rock-salt NbC (Fm-3m) by r2SCAN → atomic volume 11.2 Å³ per atom [observed: volume = 11.16 Å³/atom (diffraction)]
LiCdSb (No. 216) by r2SCAN → atomic volume 24.9 Å³ per atom
AlBN2 (No. 3) by r2SCAN → atomic volume 9.2 Å³ per atom
Zn2In2RhVO9 (No. 12) by HSE06 → atomic volume 12.2 Å³ per atom
ZrAuAl (No. 216) by r2SCAN → atomic volume 20.8 Å³ per atom
NdBiBr (No. 129) by r2SCAN+rVV10 → atomic volume 30.7 Å³ per atom
NaGeS2 (No. 166) by r2SCAN+rVV10 → atomic volume 19.0 Å³ per atom
B3AsSe2 (No. 160) by r2SCAN+rVV10 → atomic volume 15.4 Å³ per atom
Ac2Ti2O7 (No. 62) by r2SCAN → atomic volume 13.3 Å³ per atom
Ca4InPb3 (Im-3m) by r2SCAN → atomic volume 29.7 Å³ per atom
Ni2Pt (No. 71) by r2SCAN → atomic volume 12.3 Å³ per atom
Ta2Ni4Pt (C2/m) by r2SCAN → atomic volume 13.1 Å³ per atom
Cs2SmReN4 (No. 31) by r2SCAN → atomic volume 22.0 Å³ per atom
MoAsSe2 (P3) by r2SCAN+rVV10 → atomic volume 23.0 Å³ per atom
Tl2Zn3Te4 (Ibam) by r2SCAN+rVV10 → atomic volume 29.9 Å³ per atom
Os8Al4Ge3Si6 (No. 15) by r2SCAN → atomic volume 14.3 Å³ per atom